Simulation summary

Calculations on AgAuSSe (space group R3m) with PBEsol (remark: doubtful: it includes the strain energy of another functional's geometry) yield a ΔEf of 0.13 eV/atom. Calculations on Na2AgSb (space group Cmcm) with revPBE (remark: doubtful: it includes the strain energy of another functional's geometry) yield a ΔEf of -0.38 eV/atom. Calculations on CdSn2Cl6 (space group P-31m) with PET-OMat-S (machine-learned potential) yield a ΔEf of -1.18 eV/atom. Calculations on RbMnTe2 (space group I-4m2) with PET-OMat-S (machine-learned potential) yield a ΔEf of -0.49 eV/atom. With PBE, we obtain for MgZnGeSiN4 (space group P1) (remark: doubtful: it includes the strain energy of another functional's geometry) a ΔEf of -0.69 eV/atom. With PBE+D3(BJ), we obtain for NbWSe4 (space group Cm) a ΔEf of -0.70 eV/atom. Calculations on W2HfMoS4Se4 (space group Pm) with PBE+D3(BJ) yield a ΔEf of -0.87 eV/atom. With SevenNet-0 (machine-learned potential), we obtain for FeNiB2 (space group Pmn21) a ΔEf of -0.33 eV/atom. Calculations on Sn5PbS4Se2 (space group Amm2) with r²SCAN+rVV10 yield a ΔEf of -0.50 eV/atom. Calculations on a 2D slab of NbBiCl (space group P3m1) (1-layer) with rev-vdW-DF2 yield a ΔEf of -0.41 eV/atom. With PBEsol, we obtain for CaBe2Ge2-type LaNi2As2 a ΔEf of -0.89 eV/atom. With LDA, we obtain for Pt2STeSe2 (space group P3m1) (remark: doubtful: it includes the strain energy of another functional's geometry) a ΔEf of -0.39 eV/atom. With rVV10, we obtain for a 2D slab of GeSb2Se2Te2 (space group Cm) (1-layer) a ΔEf of -0.09 eV/atom. With PBEsol, we obtain for AlTaO4 (space group C2/m) a ΔEf of -2.96 eV/atom. Calculations on SiH (space group P-3m1) with r²SCAN+rVV10 yield a ΔEf of 0.05 eV/atom. Calculations on Sb4P3Cl3 (space group Pm) with r2SCAN (remark: doubtful: it includes the strain energy of another functional's geometry) yield a ΔEf of -0.18 eV/atom. Calculations on InGaAu2S6 (space group P1) with PBEsol yield a ΔEf of -0.29 eV/atom. Calculations on ferroelectric LiNbO3 with PBE yield a ΔEf of -2.62 eV/atom. Experiment gives it a formation enthalpy of -1342 kJ/mol (rhombohedral, powder, 298 K, oxide melt solution calorimetry with thermochemical cycle). Calculations on a 2D slab of Ga6Se3TeS2 with r2SCAN yield a ΔEf of -0.67 eV/atom. Calculations on Au5CuSn6 (space group R-3) with optB88-vdW (remark: doubtful: it includes the strain energy of another functional's geometry) yield a ΔEf of -0.15 eV/atom. Calculations on a 2D slab of W2Mo2S5Te3 (space group Cm) (1-layer) with PBE (remark: doubtful: it includes the strain energy of another functional's geometry) yield a ΔEf of -0.60 eV/atom. Calculations on CdZn2S2Se (space group I-4m2) with PBEsol+D3(BJ) (remark: doubtful: it includes the strain energy of another functional's geometry) yield a ΔEf of -0.68 eV/atom. Calculations on La2LuScO6 (space group P3m1) with SevenNet-0 (machine-learned potential) yield a ΔEf of -3.44 eV/atom. Calculations on ordered AlAs0.2Sb0.8 (space group R3m) with r²SCAN+D3(BJ) (remark: doubtful: it includes the strain energy of another functional's geometry) yield a ΔEf of -0.26 eV/atom. With SevenNet-l3i5 (machine-learned potential), we obtain for Al6PN5 (space group Cm) a ΔEf of -1.13 eV/atom. Calculations on LaCuGe (space group P63/mmc) with PBE (remark: doubtful: it includes the strain energy of another functional's geometry) yield a ΔEf of -0.62 eV/atom. With PET-OMAD-S (machine-learned potential), we obtain for HfSi2N4 (space group R3m) a ΔEf of -1.11 eV/atom. With PBE, we obtain for Li2MgAg3 (space group P-3m1) a ΔEf of -0.23 eV/atom. Calculations on Ti2Pt2GeSi (space group R3m) with LDA (remark: doubtful: it includes the strain energy of another functional's geometry) yield a ΔEf of -0.95 eV/atom. Calculations on ordered Sn0.375Si0.625 (space group R3) with LDA (remark: doubtful: it includes the strain energy of another functional's geometry) yield a ΔEf of 0.26 eV/atom. With PBE, we obtain for WMoSe2Te2 (space group Pm) (remark: doubtful: it includes the strain energy of another functional's geometry) a ΔEf of -0.30 eV/atom. With PET-OMAD-S+D3(BJ) (machine-learned potential), we obtain for Sn3SSe5 (space group Cm) a ΔEf of -0.40 eV/atom.